[PBE+D3(BJ)] YBi2SbS6 (Cm), Br substituting for S (site 4 of 6), 8.33% Br: cell length a = 18.34 Å, lattice parameter b = 4.030 Å, lattice constant c = 6.983 Å, mean dopant-site bond length (CN = 6) = 3.083 Å, per-atom volume change ΔV/V0 = 2.843 %
[r²SCAN] MnNiF4 (Cmmm), Cu substituting for Ni, 1 in 4 (remark: doubtful: it includes the strain energy of another functional's geometry): energy of substitution = 1.27 eV
[PBE] Hf2Te3S3, sheet (remark: doubtful): workfunction = 4.69 eV
[r²SCAN] Ti3Co3Ge2Si (P3): DOS within ~0.4 eV of EF = 0.667 states/eV per atom
[PBE0] sulvanite-type copper tantalum selenide: theoretical E_gap = 3.30 eV [measured: band gap 2.43 eV (powder, optical absorption)]
[r²SCAN] trigonal ZrNb3C2N2 (P3m1), neutral vacancy on the nitrogen sublattice (V_N) (next to 6 Nb), 32-atom host supercell: DOS within ~0.4 eV of EF = 0.354 states/eV per atom
[rev-vdW-DF2] rocksalt lead telluride, neutral lead-on-tellurium antisite (Pb_Te), 32-atom host supercell: theoretical ε(lowest unoccupied) − ε(highest occupied) = 0.000 eV
[r2SCANh] hexagonal InGa2N3 (P6_3mc): theoretical widest gap in the density of states around EF = 1.647 eV, theoretical ε(lowest unoccupied) − ε(highest occupied) = 1.647 eV